[REBO (force field)] MoS2, 2D form, biaxial in-plane strain ε = +3%: E_strain = 30.87 meV/atom, mean in-plane 2D stress (positive = tensile) = 5.374 N/m
[PBE] InGaAs2 (P3m1, trigonal): computed bandgap energy = 0.00 eV; vs experimental value: Ga0.5In0.5As (alloy): band gap = 0.8 eV (polycrystal, 100 K, direct, n = 5e16 to 2.5e18 cm-3, photoconductivity)
[PET-OMat-S+D3(BJ) (machine-learned potential)] InSc4N5 (I4/m, tetragonal), (001) in-plane biaxial strain of -1%: cell volume per atom = 11.4 Å^3/atom
[MACE-MPA-0 (machine-learned potential)] TaPb2LaO6 (R-3, rhombohedral), 64% unlike-species pairs, R-3 ordering: ΔHf = -2.45 eV/atom
[PBE] TaBGe2 (R3m, rhombohedral): calculated density = 8.594 g cm⁻³, mean nearest-neighbour (NN) spacing = 2.205 angstrom, unit cell dimension a = 3.075 angstrom, c = 23.86 angstrom, average of the 4 shortest interatomic distances from the Ta site = 2.739 angstrom
[LDA] SnSiC2 (P3m1, trigonal), [1-100] axis strained uniaxially by +3%: computed Eg^dir = 2.298 eV
[SCAN] TaYPb2F12 (C222, orthorhombic) (remark: doubtful: it includes the strain energy of another functional's geometry): ΔHf = -3.35 eV/atom
[PBEsol] rock-salt VH (Fm-3m): density of states within about 0.2 eV of the Fermi energy = 0.772 states/eV per atom, ⟨vF⟩ = 3.113 10⁵ m/s
[PBE] AlBiSc2O6 (R3, rhombohedral): B0 = 158 GPa
[LDA] PtCoRuSi6 (Imm2, orthorhombic) (remark: doubtful: it includes the strain energy of another functional's geometry): ΔHf = -0.48 eV/atom
[rVV10] MnCl2 (C2/m, monoclinic): cell volume per atom = 22.7 Å^3/atom
[HSE06+D3(BJ)] CuP2 (P21/c, monoclinic), [010] axis strained uniaxially by +1.6%: computed bandgap energy = 1.48 eV; vs experimental value: unstrained CuP2 (P21/c): band gap = 1.51 eV (optical absorption edge at room temperature)